| formula | space group | case | method | remark | calculated VBM–CBM gap [eV] | expt. |
|---|---|---|---|---|---|---|
| 33R-silicon carbide | R3m, rhombohedral | +0.5% biaxial strain in the (11-20) plane | DFT-HSE06 | - | 2.83 | unstrained SiC (33R, R3m): band gap 3.0 eV |
| cubic Rb2NaIrCl6 | Fm-3m, cubic | - | DFT-PBEsol | - | 1.47 | - |
| OsTlOCl4 | C2/m | +3% biaxial strain in the (100) plane, other dimensions held | DFT-r2SCAN | - | 0.00 | - |
| tetragonal MgTlP | P4/nmm, tetragonal | - | DFT-PBEsol | doubtful: so small a gap may close between the k-points | 0.08 | - |
| orthorhombic zirconium germanate (ZrGeO4) | Cmmm, orthorhombic | +1.5% biaxial strain in the (001) plane | DFT-r2SCAN | - | 1.94 | - |
| 3R delafossite YCuO2 | - | +4.5% shear strain between [11-20] and [1-100] | vdW-DF3-opt1 | - | 2.59 | unstrained YCuO2 (phase not stated): optical gap 3.5 eV |
| orthorhombic InAl3N4 | Amm2, orthorhombic | - | DFT (LDA) | - | 2.17 | - |
| trigonal SrPbCu2P2 | P-3m1, trigonal | - | MN12-SX | - | 0.00 | - |
| monoclinic VMoWS4 | Cm, monoclinic | - | PBEsol+DMFT | not the ground state | 0.00 | - |
| hexagonal HfNbAsP | P6_3mc, hexagonal | on the lattice of HfZrAsP | DFT (LDA) | - | 0.00 | - |
| trigonal PbZn3Se3Te | P3m1, trigonal | on the lattice of CdZn3Se3Te | DFT-HSE06 | - | 1.35 | - |
| monoclinic Y2Cu3Al | Cm, monoclinic | - | DFT-HSE06 | - | 0.00 | - |
| ilmenite-type SnTiO3 | - | - | DFT-HSE06 | doubtful: it relaxed to a cell whose proportions differ from the given one's by over 8% | 2.58 | band gap 1.82 eV (powder, diffuse reflectance) |
| tetragonal TaPO5 | P4/nmm, tetragonal | - | HSE12s | - | 5.71 | - |
| KTaN2 | I-42d | - | evGW0@r²SCAN | - | 3.76 | KTaN2 (Pbca): band gap 2.5 eV (powder, diffuse reflectance) |
| Pb4S2SeTe | I-4m2 | at 1.5 GPa | DFT-HSE06 | - | 0.45 | - |
| Zn2GeSiP4 | I-4 | on the lattice of Zn2GeSiAs4 | DFT-HSE06 | - | 1.82 | - |
| trigonal TaNb2W3C3 | P3m1, trigonal | - | DFT-HSE06 | - | 0.00 | - |
| KAsF4 | C2 | - | r²SCAN+D3(BJ)-ATM | - | 5.27 | - |
| MgHgS2 | P-4m2 | - | DFT (LDA) | - | 1.10 | - |
| hexagonal ScTi3 | P6_3/mmc, hexagonal | - | r²SCAN+SOC | - | 0.00 | - |
| NaHClBr | Cm | -0.75% biaxial strain in the (100) plane | r²SCAN+D3(BJ) | - | 5.28 | - |
| orthorhombic Sr2Cd2In6O12Te | Fmm2, orthorhombic | - | DFT-PBEsol | - | 0.88 | - |
| orthorhombic AlB4N3P2 | Imm2, orthorhombic | - | DFT-HSE06 | - | 1.76 | - |